{"compound": "Fe2AlB2", "space_group": "Cmmm", "method": "DFT (PBE)", "a [Å]": 2.916, "cell length b [Å]": 11.02, "cell parameter along the c axis [Å]": 2.852, "density [g/cc]": 5.811, "average nearest-neighbor distance [Å]": 2.011, "experiment": "a = 2.926, b = 11.025, c = 2.871 Å (orthorhombic AlFe2B2 type, 300 K, X-ray powder diffraction, on the paper's own axes)"}
{"compound": "Nb₅O₁₂", "space_group": "C2", "system": "+1.6% biaxial strain in the (100) plane", "method": "DFT (PBE)", "a [Å]": 11.39, "cell length b [Å]": 8.090, "cell parameter along the c axis [Å]": 6.725, "density [g/cc]": 3.716, "average nearest-neighbor distance [Å]": 1.860, "shortest Nb nearest-neighbour distance [Å]": 1.816}
{"compound": "Ca₂Au₂Pb", "space_group": "P4/mbm", "system": "-1% uniaxial strain along [110]", "method": "r2SCAN meta-GGA", "a [Å]": 7.994, "cell parameter along the c axis [Å]": 3.907, "density [g/cc]": 9.064, "average nearest-neighbor distance [Å]": 2.954, "shortest Au nearest-neighbour distance [Å]": 2.786, "d_max from Au to its first coordination shell [Å]": 3.177, "experiment": "unstrained Ca2Au2Pb (P4/mbm): a = 8.038, c = 3.825 Å (293 K, diffraction)"}
{"compound": "AuGaCl₄", "space_group": "C2/m", "method": "PBE+D3(BJ)", "a [Å]": 11.65, "cell length b [Å]": 3.555, "cell parameter along the c axis [Å]": 6.960, "density [g/cc]": 4.824, "average nearest-neighbor distance [Å]": 2.440, "β (conventional cell) [°]": 102.7}